Computed values

Cd3MgO8Zn4 (#6), +2.25% strain applied along the [001] axis / DFT (PBEsol) (remark: doubtful: the gap is so narrow that the bands may be inverted) / average electron effective mass: 0.09 m₀
Lu2TaNbO8 (Immm) / r2SCAN+rVV10 (remark: doubtful: it includes the strain energy of another functional's geometry) / E_form: -3.39 eV per atom
GaInNSb (#160), -1.6% strain applied along the [0001] axis / DFT (PBEsol) / near-Fermi-level density of states (DOS, window half-width ≈ 0.2 eV): 0.214 states/eV per atom / axial stress under uniaxial loading (tensile positive): -1.722 GPa
In6O12Te (#148) / DFT (PBE) / calculated VBM–CBM gap: 1.14 eV
C2Si3Sn (#156), under 2 GPa pressure / rev-vdW-DF2 / relative volume change: -3.347 %
CrTaTe4 (#10), ferromagnetic (100) planes stacked antiferromagnetically / HSE06 hybrid DFT / largest on-site spin moment: 3.287 μB
S8Sn3Ti (#6), +0.8% equibiaxial strain in (001) / PBE+D3(BJ) / lattice constant a: 6.351 Å / b: 3.622 Å / unit-cell parameter c: 11.40 Å / volumetric mass density: 4.182 g/cc / average nearest-neighbour interatomic distance: 2.526 Å / shortest center-to-vertex distance in the Sn coordination polyhedron: 2.549 Å
GeO8Sn3 (#12), -3% equibiaxial strain in (001) / HSE06@PBE / calculated VBM–CBM gap: 3.16 eV
palladium diselenide (#205) / r2SCAN+rVV10 / atomic volume: 20.0 Å3/atom; vs experiment: PdSe2 (Pbca): volume = 21.20 Å³/atom (diffraction)
PdRh (#166), +2.25% biaxial strain in (0001), no Poisson relaxation / DFT (PBEsol) / average nearest-neighbour interatomic distance: 2.688 Å / shortest center-to-vertex distance in the Pd coordination polyhedron: 2.741 Å / longest Pd–neighbour distance in the first coordination sphere: 2.791 Å
GaPO4 (I-4) / GW (G0W0@PBE) / calculated VBM–CBM gap: 7.70 eV; vs experiment: GaPO4 (P3121): band gap = 7.1 eV
GaSbSe2Te, 2D slab, ε_biax = +1% in plane / r2SCAN meta-GGA (remark: doubtful) / IP: 4.53 eV
In2PSb (#115) / DFT-LDA / volumetric mass density: 5.473 g/cc / average nearest-neighbour interatomic distance: 2.640 Å / lattice constant a: 4.351 Å / unit-cell parameter c: 12.26 Å / average P-site bond length (4 nearest neighbors): 2.571 Å
y-yttrium disilicate, +1% strain applied along the [100] axis / DFT (PBE) / calculated VBM–CBM gap: 5.45 eV
1T-tantalum diselenide (#164) / r2SCAN+rVV10 / atomic volume: 22.1 Å3/atom; vs experiment: TaSe2 (P63/mmc): volume = 21.67 Å³/atom (diffraction)
SiGe5N8 (Pm), +0.8% biaxial strain in the (001) plane / HSE06@PBE / calculated VBM–CBM gap: 3.92 eV
NaInW2O8 (P2/c), P2/c order with 0% unlike pairs / vdW-DF (remark: doubtful: it includes the strain energy of another functional's geometry) / E_form: -2.18 eV per atom
GeO8Si3 (#5), -1% equibiaxial strain in (001) / rigid-ion Morse (force field) / total energy per atom referenced to zero strain: 0.397 meV/atom / mean biaxial stress (tension positive): -0.477 GPa
GaAlN2 (Cm) / DFT (PBE) / atomic volume: 11.2 Å3/atom
2H-SiC (P63mc) / MACE-MPA-0 (machine-learned potential) / shear modulus (VRH average): 161.7 GPa / Hill-averaged Young's modulus: 388.8 GPa / C11: 456.1 GPa / C12: 132.9 GPa / C13: 52.50 GPa / C33: 572.6 GPa; vs experiment: SiC (phase not stated): shear modulus = 168 GPa (298 K); SiC (α, P63mc): Young's modulus = 410 GPa (ceramic of density 3.10 g/cm3)
CrO3 (Ama2), -1.2% biaxial strain in the (001) plane / PBE+D3(BJ) / lattice constant a: 5.680 Å / b: 8.377 Å / unit-cell parameter c: 4.824 Å / volumetric mass density: 2.893 g/cc / average nearest-neighbour interatomic distance: 1.625 Å / shortest center-to-vertex distance in the O coordination polyhedron: 1.581 Å; vs experiment: CrO3 (Ama2): a = 5.743, b = 8.557, c = 4.789 Å (diffraction, on the paper's own axes); unstrained CrO3 (Ama2): density = 2.74 g/cm³
Li2CdSnGa2 (R3m) / MACE-MPA-0 (machine-learned potential) / atomic volume: 21.6 Å3/atom
AsClGa2 (#31), +1% equibiaxial strain in (001) / DFT (PBEsol) / atomic volume: 26.3 Å3/atom
tetragonal BiOBr (P4/nmm) / r2SCAN+D4 / hole conductivity effective mass (directional harmonic mean): 0.994 m₀